Calculated properties

Experimentally, BAs (zinc blende, F-43m) at ambient pressure has a highest zone-centre phonon of 698 cm⁻¹ (single crystal, 294 K, Raman spectroscopy). Calculations on cubic BAs (7.5 GPa) with DFT-PBEsol (remark: without LO-TO splitting) yield a top optical phonon of 727 cm-1.
Calculations on B2 ZrRu (Pm-3m) with PET-OMAD-S (machine-learned potential) (remark: without LO-TO splitting) yield a top optical phonon of 181 cm-1.
When MgCO3 (R-3c) is measured, the highest zone-centre phonon is 1446 cm⁻¹ (single crystal, Raman). Calculations on magnesite (MgCO₃) (No. 167) with DFT-PBEsol (remark: without LO-TO splitting) yield a top optical phonon of 1448 cm-1.
With PW91, we obtain for Al2 Cu1 Ru1 (No. 123) (remark: without LO-TO splitting) a top optical phonon of 395 cm-1.
With PET-MAD-S 1.6 (machine-learned potential), we obtain for ordered Zr₀.₅Ti₀.₅NbN₂ (No. 119) (remark: without LO-TO splitting) a top optical phonon of 554 cm-1.
When CuBr (F-43m) is measured, the highest zone-centre phonon is 138 cm⁻¹ (single crystal, 80 K, Raman). Calculations on γ-CuBr (F-43m) with DFT-PBEsol (remark: without LO-TO splitting) yield a top optical phonon of 144 cm-1.
With DFT-PBEsol, we obtain for C49 HfSi2 (Cmcm) (remark: without LO-TO splitting) a top optical phonon of 447 cm-1.
With DFT-PBEsol, we obtain for rock-salt YN (Fm-3m) (remark: without LO-TO splitting) a top optical phonon of 190 cm-1.
Calculations on Li1 Pd1 (No. 187) with DFT-PBE (remark: without LO-TO splitting) yield a top optical phonon of 394 cm-1.
Calculations on Ag1 Zr2 (No. 139) (+1.5% (001) biaxial strain) with PET-OMat-S (machine-learned potential) (remark: without LO-TO splitting) yield a top optical phonon of 197 cm-1.
Calculations on Ag1 Al1 Cu1 (No. 216) with DFT-r2SCAN (remark: without LO-TO splitting) yield a top optical phonon of 239 cm-1.
Calculations on Ir1 Si3 Zr1 (No. 107) with PET-OMAD-S (machine-learned potential) (remark: without LO-TO splitting) yield a top optical phonon of 480 cm-1.
Calculations on Mo2 Ta1 W1 (No. 216) with SevenNet-l3i5 (machine-learned potential) (remark: without LO-TO splitting) yield a top optical phonon of 160 cm-1.
Calculations on Mo1 Ta1 W2 (No. 123) with PET-OMAD-S (machine-learned potential) (remark: without LO-TO splitting) yield a top optical phonon of 228 cm-1.
Calculations on Cu2 Ir1 (No. 139) with PET-OMat-S (machine-learned potential) (remark: without LO-TO splitting) yield a top optical phonon of 237 cm-1.
Calculations on Ga2 Se3 (No. 167) with PET-OMAD-S (machine-learned potential) (remark: without LO-TO splitting) yield a top optical phonon of 218 cm-1.
Calculations on cubic BaCl₂ (No. 225) with DFT-PBEsol (remark: without LO-TO splitting) yield a top optical phonon of 165 cm-1.
With DFT-PBE, we obtain for Ga1 Li1 (No. 227) ((001) plane strained biaxially by -3%, remaining dimensions unchanged) (remark: without LO-TO splitting) a top optical phonon of 373 cm-1.
Calculations on MoWC2 (P-3m1) with PET-OMAD-S (machine-learned potential) (remark: without LO-TO splitting) yield a top optical phonon of 730 cm-1.
Calculations on As1 Y1 (No. 225) (same cell size and shape as ScAs) with DFT-PBEsol (remark: without LO-TO splitting) yield a top optical phonon of 261 cm-1.
In experiments on Sn (diamond cubic (alpha-Sn), Fd-3m), the highest zone-centre phonon is 198 cm⁻¹ (film, 300 K, Raman spectroscopy). Calculations on α-Sn (No. 227) (under uniaxial strain of -2% in the [111] direction) with DFT-r2SCAN (remark: without LO-TO splitting) yield a top optical phonon of 193 cm-1.
Calculations on α-Ta2C (P-3m1) (at 6 GPa) with PET-OMAD-S (machine-learned potential) (remark: without LO-TO splitting) yield a top optical phonon of 679 cm-1.
Measurements on InP (F-43m) find a highest zone-centre phonon of 304 cm⁻¹ (at room temperature, by Raman scattering, on a single crystal). Calculations on rock salt InP with PET-OMAD-S (machine-learned potential) (remark: without LO-TO splitting) yield a top optical phonon of 172 cm-1.
When AlN (F-43m) is measured, the highest zone-centre phonon is 646 cm⁻¹ (film, infrared spectroscopic ellipsometry). Calculations on wurtzite AlN (P63mc) (at 4 GPa) with MEAM (force field) (remark: without LO-TO splitting) yield a top optical phonon of 830 cm-1.